HSE06@PBE predicts that ordered Sn₀.₅Ge₀.₅Si₂N₄ [No. 6] (-0.5% biaxial strain in the (001) plane) has a calculated VBM–CBM gap of 4.06 eV.
PET-MAD-S 1.6 (machine-learned potential) gives AlIn₄ScN₆ [No. 8] (+1% uniaxial strain along [100]) an average volume per atom of 14.5 Å3/atom.
PBE+D3(BJ) predicts that ordered Hf₀.₅Zr₀.₅SiO₄ [No. 38] (at 6 GPa) has an electron band mass of 0.37 mₑ.
Measurements on WSi2 (I4/mmm) find a volume of 13.48 Å³/atom (diffraction). PW91 gives hexagonal tungsten disilicide an average volume per atom of 13.7 Å3/atom.
PBE0@PBE gives ZnGaAlO4 [Imma] (+3% biaxial strain in the (100) plane) a calculated VBM–CBM gap of 5.27 eV.
LDA gives a 2D form of gallium phosphide (GaP) (remark: without LO-TO splitting) a highest optical phonon frequency at Γ of 455 cm-1.
PET-OMAD-S (machine-learned potential) predicts that Al3GaP2As2 [Fmm2] has a softest optical mode frequency at q = 0 (negative if unstable) of 95.23 cm-1.
PBE gives Ga2Al3As4Sb [R3m] (+1.2% biaxial strain in the (10-10) plane) an average volume per atom of 25.4 Å3/atom.
SCAN gives a sheet of BiSbS3 (+3% biaxial strain in its plane) a hole conductivity effective mass (directional harmonic mean) of 1.088 mₑ, a strain-induced change in total energy of 14.28 meV/atom and a mean in-plane 2D stress (positive = tensile) of 2.818 N/m.
PBE0 gives orthorhombic CsPbBr3 [Pnma] a calculated lowest direct bandgap of 4.534 eV.
PBEsol predicts that ZnN₂H₄Se [No. 4] has an average Se-site bond length (6 nearest neighbors) of 2.514 Å.
PBEsol gives V₂Zr₂HfN₅ [No. 166] a density of electronic states g(E) within roughly 0.2 eV on either side of the Fermi level of 0.502 states/eV per atom.